First-principles data

NbMo₅N₆ (C2/m) by DFT-r2SCAN => cell volume per atom 10 Å3/atom
Cd2AsI (P3m1) by AM05 => isotropic shear modulus μ (Hill approximation) 7.55 GPa, E_VRH 20.16 GPa, c11 58.96 GPa, c12 34.10 GPa, c13 6.23 GPa, c33 17.84 GPa
rock-salt CaO (Fm-3m), at 6 GPa by DFT-PBE => computed band-gap energy 3.6 eV [experiment: CaO (Fm-3m) at ambient pressure: band gap 7.0 eV]
CaAg₂GeO₄ (I4̄2m), +2.4% uniaxial strain along [100] by DFT-PBEsol => computed lowest direct bandgap 0.297 eV
ZrNiGe₂Si₂ (C2) by DFT-PBEsol => cell volume per atom 15 Å3/atom
Ti₂Ru₄RhAl₃ (P4mm), -0.75% biaxial strain in the (110) plane by DFT-PBEsol => cell length a 3.014 Å, unit cell dimension c 14.81 Å, D_calc 8.440 g/cm3, nearest-neighbor distance averaged over all atoms 2.566 Å, shortest Rh nearest-neighbour distance 2.607 Å, longest Rh–X distance (X = first-shell neighbor) 3.014 Å
B2 AlRu by DFT-PBE => D_calc 7.846 g/cm3, nearest-neighbor distance averaged over all atoms 2.601 Å, cell length a 3.004 Å, ⟨d_NN⟩ (Al site, 8-fold coordination) 2.601 Å [experiment: density 7.87 g/cm³ (CsCl type (B2), theoretical density), a = 2.992 Å (diffraction)]
Fe6CuSn4 (R-3m), at 20 GPa by DFT-PBEsol => relative volume variation -10.90 %
KBiTi₂O₆ (Pmm2) by DFT (LDA) => cell volume per atom 12 Å3/atom
beta-LiGaO₂, -0.5% uniaxial strain along [010] by DFT-PBEsol => cell length a 5.410 Å, unit-cell edge length b 6.338 Å, unit cell dimension c 5.022 Å, D_calc 4.191 g/cm3, nearest-neighbor distance averaged over all atoms 1.878 Å, shortest O nearest-neighbour distance 1.850 Å [experiment: LiGaO2 (beta, orthorhombic, Pna21): a = 5.406, b = 6.38, c = 5.013 Å (Pna2_1 setting, X-ray powder diffraction, on the paper's own axes); unstrained LiGaO2 (orthorhombic, class 2mm, Pna21): density 4.19 g/cm³]
RuIr3O8 (C2/m), +3% shear strain between [001] and [100] by DFT-r2SCAN => computed band-gap energy 0.0 eV
KSbO₂ (C2/c) by SevenNet-0 (machine-learned potential) (remark: doubtful: it relaxed to a cell whose proportions differ from the given one's by over 8%) => formation energy per atom -1.6 eV per atom
Cd3HgZnTe5 (Cm) by MACE-MPA-0 (machine-learned potential) (remark: without LO-TO splitting) => maximum zone-center phonon frequency (no LO-TO splitting) 162 cm^-1
ZnLu₂O₄ (I4/mmm), on the lattice of ZnLa2O4 by DFT-PBEsol (remark: doubtful: the gap is so narrow that the bands may be inverted) => hole effective mass m_h* harmonically averaged over directions 0.717 m_0
SnMgSiGeN₄ (Cm) by DFT-PBEsol => cell volume per atom 13 Å3/atom
SnSi₃O₈ (P2/m), Pm order by DFT-r2SCAN => relative energy vs. P2/m ordering -0.001 meV atom⁻¹